Computed values

| Formula | Space group | System | Functional | Mean atomic volume [Å^3/atom] | experimental value |
|---|---|---|---|---|---|
| zinc-blende GaN | F-43m | - | MACE-MPA-0 (machine-learned potential) | 11.7 | GaN (P63mc): volume = 11.52 Å³/atom (diffraction) |
| α-calcium metal | - | - | DFT (PBEsol) | 40.6 | volume = 43.93 Å³/atom (298 K, diffraction) |
| Rb4KNaAu2O2 | P4/mmm | 1 + 1 superlattice | DFT (PBEsol) | 29.6 | - |
| HfZrNbNiSi4 | P1 | 2 + 2 superlattice | PET-OMat-S (machine-learned potential) | 15.7 | - |
| orthorhombic cesium silver gold oxide Cs2AgAuO2 | Amm2, #38 | 2 + 2 superlattice | r2SCAN+D3(BJ) | 29.5 | - |
| orthorhombic Ge2Si2TiV | F222, #22 | 1 + 1 superlattice | DFT (PBE) | 14.4 | - |
| MoWSe3Te | P3m1 | 1 + 1 superlattice | PET-OMat-S+D3(BJ) (machine-learned potential) | 20.9 | - |
| trigonal Br3I3MgSn2 | P-31m, #162 | 2 + 2 superlattice | DFT-LDA | 32.8 | - |